Computed values

DFT-PBEsol predicts that a (11-20) slab of rhombohedral CuAl (R-3m) (8.2 Å thick) (remark: doubtful) has a density of states within about 0.2 eV of the Fermi level of 0.492 states/eV per atom.
PBE+D3(BJ) predicts that monoclinic Bi2Sb2STeSe4 (Cm) has an energy of formation of -0.31 eV per atom.
DFT-r2SCAN gives a neutral Ta-on-Ti antisite in TiTaSi4 (F222) (36-atom cell, from the pure elements) (remark: doubtful: it includes the strain energy of another functional's geometry) a defect formation energy of 0.40 eV.
SevenNet-l3i5 (machine-learned potential) predicts that a (010) slab of orthorhombic InGa2As3 (Imm2) (12.5 Å thick) has a surface energy of 0.51 J/m².
DFT-r2SCAN predicts that a (11-20) slab of rhombohedral calcium subnitride (R-3m) (8.9 Å thick) has a density of states within about 0.2 eV of the Fermi level of 0.314 states/eV per atom.
Measurements on PtSb2 (Pa-3) find a formation enthalpy of -159.6 kJ/mol (powder, high-temperature direct synthesis calorimetry). MACE-MPA-0 (machine-learned potential) predicts that pyrite-type PtSb2 (Pa-3) has an energy of formation of -0.47 eV per atom.
DFT-PBE gives a (110) film of Au (about 9 Å thick) a work function of 4.97 eV.
DFT-PBEsol gives monoclinic PbCdTeSO6 (Pm) a calculated band gap of 2.17 eV.
DFT-r2SCAN predicts that the (010) surface of SrSO3 (P21/m) (10.5 Å film) has an ionization potential of 5.98 eV.
When the (110) surface of ZnTe (F-43m) is measured, the surface energy is 0.56 J/m² ((110) face, fracture energy, fracture experiments). DFT-PBE gives the (110) surface of ZnTe (F-43m) (10.9 Å film) a surface energy of 0.25 J/m².
HSE06@PBE gives trigonal In2SeS (P-3m1) (remark: doubtful: the k-mesh, or the interpolation on it, may be too coarse) a calculated band gap of 1.22 eV.
DFT-PBEsol gives substitutional Cu in metallic rhodium (substituted fraction x = 1/27) a substitution energy of 0.53 eV.
DFT (LDA) gives orthorhombic TaNbO4 (Pmmm) an energy of formation of -3.11 eV per atom.
DFT-PBEsol gives monoclinic MgInPO5 (P21/c) an energy of formation of -2.24 eV per atom.
DFT-r2SCAN gives a (101) slab of L10 NiPt (P4/mmm) (8.7 Å thick) a density of states within about 0.2 eV of the Fermi level of 0.823 states/eV per atom, a spin polarisation near the Fermi level of -55.68 % and a largest spin moment on one atom of 1.121 μB.
rev-vdW-DF2 predicts that Mn substituting for Ti in TiBr3 (R-3) (12.5% Mn) has a net spin moment of the cell of 11 μB and a largest spin moment on one atom of 4.287 μB.
r²SCAN+rVV10 gives monoclinic W3NbSe2Te6 (Pm) a density of states within about 0.4 eV of the Fermi level of 0.280 states/eV per atom.
DFT (LDA) predicts that a (110) slab of cubic boron nitride (7.6 Å thick) has an ionization potential of 6.82 eV.
PW91 gives a (100) slab of orthorhombic WOS (Cmmm) (6.9 Å thick) a density of states within about 0.2 eV of the Fermi level of 0.784 states/eV per atom.
HSE06+D3(BJ) gives monoclinic Bi3SbS2TeSe3 (Cm) a calculated band gap of 0.72 eV.
PET-MAD-S 1.6 (machine-learned potential) predicts that monoclinic K6Au2Si3Ge5 (Pm) has a volume of 29.9 Å³ per atom.
MACE-MPA-0 (machine-learned potential) predicts that a neutral C vacancy (site 2 of 4) in monoclinic TaNb2C3 (P2/m) (24-atom supercell, referenced to the pure elements) has a defect formation energy of 0.07 eV.
DFT-PBEsol predicts that a (110) slab of L10 NiFe (P4/mmm) (7.0 Å thick) has a work function of 4.71 eV.
Experimentally, the (110) surface of GaP (F-43m) has an electron affinity of 3.45 eV (single crystal, (110) face, cleaved surface, approximate preliminary value, photoemission). LAK predicts that the (110) surface of zinc-blende GaP (F-43m) (5.8 Å film) has an electron affinity of 4.80 eV.
MS2 gives In substituting for Mo (next to 4 S and 2 Se) in Mo2S3Se (P-1) (1 in 8) (remark: doubtful: it includes the strain energy of another functional's geometry) a substitution energy of 5.18 eV.
SCAN predicts that the (11-20) surface of HgCdSTe (P3m1) (4.4 Å film) has an electron affinity of 3.76 eV.
DFT-PBEsol predicts that a (100) slab of orthorhombic Sc2AlN3 (Cmc21) (10.6 Å thick) has a mean distance to the nearest neighbour of 1.965 Å, a distance between the film's outermost nuclei of 8.719 Å and a shortest distance between two atoms of 1.902 Å.
DFT-PBEsol predicts that a (110) slab of tetragonal ZrTiN2 (P4/mmm) (4.5 Å thick) (remark: doubtful: it includes the strain energy of another functional's geometry) has a surface energy of 1.56 J/m².
DFT-r2SCAN predicts that a (010) slab of FeB-type lanthanum monosilicide (4.0 Å thick) (remark: doubtful: it includes the strain energy of another functional's geometry) has a surface energy of 0.89 J/m².
DFT-PBE gives triclinic SnSiGeO6 (P1) a mean electron mass of 0.50 electron masses.
DFT-PBE predicts that a neutral N vacancy (next to 6 Mo) in trigonal WMo3N4 (P-3m1) (periodic cell with 32 atoms) has a mean outward shift of the defect site's first shell of neighbours of -0.007 Å and a largest shift of a host atom of 0.074 Å.
DFT-r2SCAN gives Y2Sc2InN5 (C2/m) a calculated widest gap near the Fermi level of 1.139 eV and a calculated gap between filled and empty levels of 1.139 eV.